We ran WC on InGaNAs in Pmn2₁ and found that its heat of formation is -0.22 eV per atom.
We ran revTPSS on Pb₄SSe₂Te in P4/mmm and found that its heat of formation is -0.50 eV per atom.
In experiments on GeS2 (P21/c), the formation enthalpy is -125 kJ/mol (at 298 K, by fluorine bomb calorimetry). We ran rev-vdW-DF2 on GeS2 in P42/nmc and found that its heat of formation is -0.39 eV per atom.
We ran HSE on CaMg₂WO₆ (calcium magnesium tungsten oxide) in R3 and found that its heat of formation is -2.67 eV per atom.
When Au₂Sr₂GeSi in P4mm is calculated with revTPSS (remark: doubtful: it includes the strain energy of another functional's geometry), the heat of formation is -0.50 eV per atom.
When the Nb-Mn compound NbMn in Pm3̄m is calculated with SCAN+rVV10, the heat of formation is -0.07 eV per atom.
When the Ta-Ir-Rh-Al compound TaIrRhAl in I4̄m2 is calculated with r2SCAN+SOC, the heat of formation is -0.84 eV per atom.
We ran r²SCAN on the Rh-Au-Zn compound Rh₂AuZn₃ in Cmmm and found that its heat of formation is -0.43 eV per atom.
We ran DFT-LDA on Ti3InB in Pm-3m and found that its heat of formation is -0.45 eV per atom.
When the V-Ni-Pd compound V₈NiPd in Cmmm is calculated with r²SCAN, the heat of formation is -0.06 eV per atom.
When the Sr-Ca-La-Ir compound SrCa₂LaIr in P4/mmm is calculated with PET-OMat-S (machine-learned potential), the heat of formation is -0.30 eV per atom.
When ordered AgGa₁.₅Al₁.₅ in R32 is calculated with r2SCAN+SOC, the heat of formation is 0.12 eV per atom.